First-principles data

In$_{2}$Al$_{2}$NAs$_{3}$ (Amm2), +4.5% shear strain between [100] and [001] | optB88-vdW (remark: doubtful: the average over energy may be far from the value at the Fermi level itself, and can even change the other way) | density of states within about 0.2 eV of the Fermi level 0.137 states/eV per atom
C6H4S4 (P-1) | MVS (remark: doubtful) | mean electron effective mass 3.33 m_e
CuLi$_{2}$IrH$_{6}$ (P$\bar{3}$m1) | DFT-HSE06 | theoretical band gap 2.5 eV
Sc$_{2}$H$_{2}$ClBr$_{3}$ (P3m1) | PET-MAD-S 1.6+D3(BJ) (machine-learned potential) | elastic constant C44 8.63 GPa | Poisson's ratio (Hill average) 0.240
TiV$_{2}$Ga$_{3}$ (Cmmm) | DFT-r2SCAN | lattice constant a 3.789 Å | lattice constant b 11.31 Å | lattice constant c 3.994 Å | density 6.967 g/cm³ | mean distance to the nearest neighbour 2.642 Å
Pd$_{2}$CuSn (P4/mmm), on the lattice of Pd2AgSn | DFT-r2SCAN | theoretical band gap 0.0 eV
AgGaP$_{2}$Se$_{6}$ (P$\bar{3}$1c), -1% biaxial strain in the (0001) plane | rev-vdW-DF2 | mean electron effective mass 0.17 m_e
Sc$_{2}$FeAl$_{4}$Si$_{2}$ (I4/mmm) | DFT-HSE06 | density of states within about 0.2 eV of the Fermi level 0.350 states/eV per atom | shear modulus (Hill average) 63.93 GPa | Young's modulus (Hill average) 160.0 GPa | elastic constant C11 183.6 GPa | elastic constant C12 73.32 GPa | elastic constant C13 60.12 GPa
Ag$_{3}$AsSe$_{3}$ (R3c) | mBJ | mean electron effective mass 0.46 m_e
β-HgS, -2.4% uniaxial strain along [111] | DFT-HSE06 | volume 26 Å³/atom; vs experiment: unstrained HgS (F-43m): volume 25.05 Å³/atom (diffraction)
CaF$_{2}$ (P6$_{3}$/mmc), at 8 GPa | DD-RSH-CAM | theoretical band gap 12.1 eV; vs experiment: CaF2 (Fm-3m) at ambient pressure: band gap 12.0 eV (298 K)
C16H11BrO (P21/c), at 0.5 GPa | HSE06+D3 | lattice constant a 9.037 Å | lattice constant b 8.013 Å | lattice constant c 17.41 Å | density 1.688 g/cm³ | mean distance to the nearest neighbour 1.176 Å | shortest distance from O to its first shell of neighbours 1.214 Å
beta-Lu$_{2}$Si$_{2}$O$_{7}$ | r2SCAN+D3(BJ)-ATM | hole mass (harmonic mean over directions) 2.730 m_e
Nb6MoPd (Pmmm) | DFT-r2SCAN | density of states within about 0.4 eV of the Fermi level 0.796 states/eV per atom | energy relative to the I4/mmm order -25.77 meV/atom
Pb$_{3}$MgS$_{4}$ (Pmn2$_{1}$) | DFT-HSE06 | formation energy -0.7 eV/atom
Ge$_{2}$S$_{3}$ (R$\bar{3}$) | OFR2 | theoretical smallest direct gap 0.546 eV